Ti2Ge (I4/mmm) by rSCAN (remark: doubtful: it includes the strain energy of another functional's geometry) -> ΔHf -0.52 eV/atom
RbScZnBr3Cl3 (P1) by GGA-PBEsol -> volume per atom 31.0 Å^3/atom
Ta5W (P-3m1), P = 4 GPa by GGA-PBEsol -> density of states within about 0.2 eV of the Fermi energy 1.090 states/eV per atom
CaMgPH (P4/nmm) by GGA-PBEsol -> lowest zone-center optical phonon frequency (negative if imaginary) 98.35 cm^-1
wurtzite GaAs, +6.75% shear, axes [0001] and [11-20] by DFT-LDA -> lowest zone-center optical phonon frequency (negative if imaginary) 53.28 cm^-1
Mn2IrIn (F-43m) by PET-OMat-S (machine-learned potential) (remark: not the ground state) -> ΔHf -0.01 eV/atom
HgSnCl6 (R-3) by DFT-LDA -> lowest zone-center optical phonon frequency (negative if imaginary) 46.31 cm^-1
YN (P63/mmc), +1.5% shear, axes [1-100] and [11-20] by GGA-PBEsol -> strain energy per atom 0.212 meV per atom, shear component of the stress tensor 0.274 GPa
Os2B3 (P63/mmc) by LDA (VWN) -> density of states within about 0.2 eV of the Fermi energy 0.162 states/eV per atom
Hf2Mn2Al3 (P6/mmm) by GGA-PBEsol (remark: not the ground state) -> aggregate compressional wave velocity VP 4.954 km s⁻¹, transverse acoustic velocity vT in polycrystalline form 2.933 km s⁻¹, ΘD (elastic) 385.9 K
KRb3Cl4F4 (Amm2) by SevenNet-l3i5 (machine-learned potential) -> transverse acoustic velocity vT in polycrystalline form 1.545 km s⁻¹, ΘD (elastic) 174.8 K
GaBiS4 (Cmmm) by HISS (remark: doubtful: it relaxed to a cell whose proportions differ from the given one's by over 8%; without LO-TO splitting) -> highest-frequency Γ mode without LO–TO splitting 393 cm^-1
SrYAgSe3 (Cmcm) by optB88-vdW -> theoretical smallest valence-to-conduction band gap at the same k-point 1.637 eV
Hf6ZrTiPd4 (I4mm) by SCAN (remark: doubtful: it includes the strain energy of another functional's geometry) -> ΔE_mix vs. P4mm Hf3TiPd2 and P4mm Hf3ZrPd2 6.562 meV per atom
RuSn2 (I4/mcm), biaxially strained by -2% in the (110) plane by PBEsol+DMFT -> theoretical energy gap 0.00 eV
MgCuGa (P-62m), on the lattice of MgCuAl by GGA-PBEsol -> intrinsic resistivity at 300 K 11.2 μΩ cm
Sr2Au2NiO2Se2 (I4/mmm), cell parameters taken from Sr2Ag2NiO2Se2 by GGA-PBEsol -> avg. NN distance rNN 2.477 Å, avg. NN distance at the Au site (8 neighbors) 2.800 Å
Hf5Mo (Cmmm) by PBEsol+DMFT -> largest lasting magnetic moment of any d shell in the paramagnetic regime 0.118 μ_B, instantaneous d-shell moment (maximum over sites) 1.697 μ_B, quasiparticle mass enhancement factor m*/mb 1.022
ZnMoN2 (P63/mmc), +1% biaxial strain in the (0001) plane by PBEsol on HSE06 bands + SOC -> orientation-averaged electron mobility at 300 K 82.22 cm²/Vs, 300 K electron mobility averaged within the strain plane 75.75 cm²/Vs, cross-plane electron mobility (normal to the strained plane, 300 K) 95.17 cm²/Vs, orientation-averaged mobility of holes at 300 K 71.78 cm²/Vs, μp (∥ strained plane, avg., 300 K) 75.81 cm²/Vs, μh,⊥ (⊥ to strained plane, T = 300 K) 63.74 cm²/Vs
LiBaN (P42/mmc) by PET-MAD-S 1.6 (machine-learned potential) -> volume per atom 20.5 Å^3/atom
ScAlN2 (P4/nmm), at 1.5 GPa by HSE -> volume per atom 9.9 Å^3/atom
InGa2S2Se (Cm) by r2SCAN+D3(BJ) -> conduction-band effective mass 0.30 m_e
Hf2WPd (P4/mmm), +4.5% [110] uniaxial strain, lateral dimensions fixed by PET-OMat-S (machine-learned potential) -> lowest zone-center optical phonon frequency (negative if imaginary) 73.21 cm^-1
Ta2AlC MAX phase (P63/mmc) by rev-vdW-DF2 -> density of states within about 0.2 eV of the Fermi energy 0.340 states/eV per atom
KRbMgZn2Se4 (Cm) by optB88-vdW (remark: doubtful: it includes the strain energy of another functional's geometry) -> ΔHf -1.07 eV/atom
Pb2Hg4Se3S3 (P1) by r²SCAN -> directionally averaged hole effective mass (harmonic mean) 1.112 m_e
Cu2HgSnS4 (I-4) by GGA-PBEsol -> theoretical energy gap 0.00 eV; vs experimental value: Cu2HgSnS4 (I-42m): band gap 0.9 eV (powder, diffuse reflectance)
ZnGa2S4 (C2/m) by BEEF-vdW -> volume per atom 21.7 Å^3/atom
Cd2PbS2Te (P3m1) by r²SCAN (remark: without LO-TO splitting) -> highest-frequency Γ mode without LO–TO splitting 279 cm^-1
NbO (Pm-3m), +1% [111] uniaxial strain, lateral dimensions fixed by PET-MAD-S 1.6 (machine-learned potential) -> strain energy per atom 1.302 meV per atom, uniaxial tensile stress (negative in compression) 3.228 GPa
Ta4AlW5 (P4/mmm), +1% biaxial strain in the (001) plane, other dimensions held by r²SCAN (remark: without LO-TO splitting) -> highest-frequency Γ mode without LO–TO splitting 337 cm^-1
Na3PTe4 (I-43m) by TPSSh -> theoretical smallest valence-to-conduction band gap at the same k-point 0.379 eV